Computed values

According to optB88-vdW, lithium gallate [#166] has a volume of 11.3 Å³/atom. Experimentally, LiGaO2 (Pna21) has a volume of 10.75 Å³/atom (diffraction). According to DFT-r2SCAN, Fe2O [P-3m1] has a density of 6.743 g/cm³, a mean distance to the nearest neighbour of 2.091 Å, a lattice constant a of 2.761 Å, a lattice constant c of 4.764 Å and a mean distance from the Fe site to its 3 nearest neighbours of 2.091 Å. According to DFT (LDA), Ag4 Mg1 Ti1 [#65] (under uniaxial strain of +1.5% in the [100] direction) has a density of states within about 0.2 eV of the Fermi level of 0.513 states/eV per atom. According to DFT-r2SCAN, Al1 Mg2 Si2 [#71] has a density of 2.438 g/cm³, a mean distance to the nearest neighbour of 2.575 Å, a lattice constant a of 3.958 Å, a lattice constant b of 5.546 Å, a lattice constant c of 8.178 Å and a mean distance from the Mg site to its 15 nearest neighbours of 3.149 Å. According to DFT-HSE06, Al2 As1 Ga1 In1 Sb3 [#6] ((001) biaxial strain, ε∥ = +2%, ε⊥ = 0) has a calculated smallest direct gap of 0.157 eV, an energy relative to the unstrained cell of 9.866 meV/atom and a mean in-plane stress, positive in tension of 2.407 GPa. According to SCAN, H6 Pb1 Pt1 [#166] has a calculated smallest direct gap of 3.279 eV. According to SevenNet-l3i5 (machine-learned potential), Co5 Mo1 Pt6 [#71] (remark: without LO-TO splitting) has a top optical phonon of 247 cm-1. According to DFT-r2SCAN, ScAl4N5 [Immm] (-3.6% biaxial strain in the (001) plane) (remark: doubtful: two programs disagree under PBEsol) has an energy relative to the unstrained cell of 49.81 meV/atom. At the SevenNet-0 (machine-learned potential) level, Al5 Cu4 Mn1 [#123] shows a lowest optical phonon at the zone centre (negative if imaginary) of 61.39 cm⁻¹. According to HISS, magnesium pyrovanadate [#2] (under uniaxial strain of +1% in the [010] direction) has a calculated smallest direct gap of 5.409 eV, a hole mass (harmonic mean over directions) of 3.147 m_e, an energy relative to the unstrained cell of 0.409 meV/atom and a uniaxial stress, positive in tension of 1.098 GPa. At the DFT-PBEsol level, Ag2 In1 Sb1 Se4 [#42] shows an energy relative to the I-4 order of -13.66 meV/atom. According to r²SCAN+D3(BJ), YCu2Sc2Te2O4 [I4/mmm] (on the lattice of YCu2Bi2Te2O4) has a mean distance to the nearest neighbour of 2.311 Å and a mean distance from the Sc site to its 4 nearest neighbours of 2.078 Å. At the optB88-vdW level, BaCu2O2 [I41/amd] shows a hole mass (harmonic mean over directions) of 0.920 m_e. According to HSE06+D3, CdI2-type nickel dioxide (under uniaxial strain of -1.5% in the [0001] direction) has a mean electron mass of 0.84 m_e. According to LAK, C1 N1 Ti4 [#65] has a density of states within about 0.2 eV of the Fermi level of 0.496 states/eV per atom. At the SevenNet-0 (machine-learned potential) level, Li1 Mn1 N1 [#31] (remark: doubtful: it relaxed to a cell whose proportions differ from the given one's by over 8%) shows a lowest optical phonon at the zone centre (negative if imaginary) of 117.4 cm⁻¹. At the DFT-HSE06 level, BaHfSb2O8 [P-3m1] shows a calculated band gap of 4.26 eV. At the DFT-PBEsol level, Hf2 Ir1 Mn3 Ti2 [#47] (+0.8% (100) biaxial strain) shows a longest distance from Mn to its first shell of neighbours of 2.675 Å and a strain normal to the (100) plane of -0.589 %. According to DFT-HSE06, GaAl2P3 [P3m1] (+0.8% uniaxial strain along [0001]) has a calculated smallest direct gap of 2.958 eV. At the DFT-r2SCAN level, Cu1 Ga2 Ti1 [#63] shows a volume of 14.7 Å³/atom. At the DFT-HSE06 level, Ag1 La1 Pb1 [#186] shows a density of states within about 0.2 eV of the Fermi level of 0.139 states/eV per atom, a shear modulus (Hill average) of 37.61 GPa, a Young's modulus (Hill average) of 93.63 GPa, an elastic constant C11 of 119.4 GPa, an elastic constant C12 of 50.76 GPa and an elastic constant C13 of 33.78 GPa. At the BEEF-vdW level, PbHgZn2Te4 [P3m1] shows a mean electron mass of 0.12 m_e. According to DFT-PBEsol, Ca1 Ge1 O8 Te2 [#166] has a calculated band gap of 0.00 eV. According to SCAN, Ag3 Sn1 [#44] (remark: doubtful: it includes the strain energy of another functional's geometry) has an energy of formation of 0.06 eV/atom. Experimentally, Ag3 Sn1 (Pmmn) has a formation enthalpy of -16.8 kJ/mol (298 K). According to DFT-r2SCAN, Pd1 Ru1 Ti4 [#123] has a calculated band gap of 0.00 eV. According to MACE-MPA-0 (machine-learned potential), Fe1 Ge2 Lu1 Zr1 [#12] has a lowest optical phonon at the zone centre (negative if imaginary) of 78.99 cm⁻¹. At the BLYP level, Ag2 Fe1 Ge1 Se4 [#31] (remark: not the ground state) shows a largest spin moment on one atom of 3.280 μB. According to WC, N2 Sc1 Y1 [#12] (remark: doubtful: it includes the strain energy of another functional's geometry) has an energy of formation of -1.94 eV/atom. According to r²SCAN+D3(BJ), C10H6Cl2N2S2 [#2] has a lattice constant b of 7.291 Å, a lattice constant c of 12.37 Å, a density of 1.769 g/cm³, a mean distance to the nearest neighbour of 1.301 Å, a shortest distance from N to its first shell of neighbours of 1.295 Å and a longest distance from N to its first shell of neighbours of 1.375 Å. At the r²SCAN+D3(BJ) level, methylammonium hexafluorosilicate [#15] shows a lowest optical phonon at the zone centre (negative if imaginary) of -44.89 cm⁻¹. At the DFT-PBEsol level, O6 S1 Sb2 [#68] shows an onset of strong absorption (10 per μm) of 3.061 eV, a reflectance at 589 nm of 21.01 %, a refractive index at 589 nm of 2.693, an extinction coefficient at 589 nm of 0.006, a refractive index at 193 nm of 1.931 and an extinction coefficient at 193 nm of 1.736. At the DFT-PBEsol level, Ag5 Pt2 [#139] (at the lattice parameters of Ag5Cu2) shows a density of states within about 0.2 eV of the Fermi level of 0.590 states/eV per atom.